First-principles data

crystal; space group; method; average volume per atom [Å³ per atom]; lab value
Li₃PS₄; I4̄2m, #121; MACE-MPA-0 (machine-learned potential); 19.7; -
K₄InBrCl₄; Cm, #8; DFT-HSE06; 33.3; -
ZrTa2Fe3; P4/mmm; SevenNet-l3i5 (machine-learned potential); 14.9; -
BaSrY₂F₁₀; C2/m, #12; PET-MAD-S 1.6 (machine-learned potential); 20.5; -
TiSiC2; P-4m2; DFT-r2SCAN; 11.7; -
Pd3Ag; Pm-3m; EAM (force field); 15.2; -
Co₂Pt₂Cu₅; Imm2, #44; MACE-MPA-0 (machine-learned potential); 12.7; -
Cs2Ca2PSb; P4mm; PET-OMat-S (machine-learned potential); 39.8; -
RbLuO2; P63/mmc; DFT-HSE06; 16.4; RbLuO2 (R-3m): volume = 15.98 Å³/atom (diffraction)
FrYS₂; R3̄m, #166; r2SCAN+SOC; 29.9; -
Mg₂Cd₂STe₃; Cm, #8; DFT-r2SCAN; 31.6; -
Ag₂Al₂S₃O; C2, #5; DFT-PBEsol; 19.8; -
BaAu2ZnIn; I-4m2; DFT-PBEsol; 23.8; -
La₈SiGe₇; Cm, #8; HSE03; 26.8; -
Mg₄Zr₅; I4/mmm, #139; EAM (force field); 21.8; -
rock-salt CdS; Fm-3m; r2SCAN+rVV10; 20.0; CdS (F-43m): volume = 24.81 Å³/atom (diffraction)
Cd₂HgZn₂S₅; Cm, #8; PET-OMat-S (machine-learned potential); 23.7; -
V₁₂ZnHg₃N₂; I4mm, #107; DFT-PBEsol; 12.9; -
CsPbTlBr₆; P312, #149; DFT-r2SCAN; 43.8; -
Ti3CuZn2CdSi2; Amm2; DFT-PBEsol; 14.8; -
Mg₂MnI₄Br₂; C2/m, #12; SCAN+rVV10; 31.9; -
CaTiIrGa; F4̄3m, #216; PET-OMat-S+D3(BJ) (machine-learned potential); 16.2; -
Sr₂Cu₂In₂Se₅S; Cm, #8; PET-OMat-S (machine-learned potential); 23.9; -
MoIr₅Al₄; P4/mmm, #123; PET-MAD-S 1.6 (machine-learned potential); 13.8; -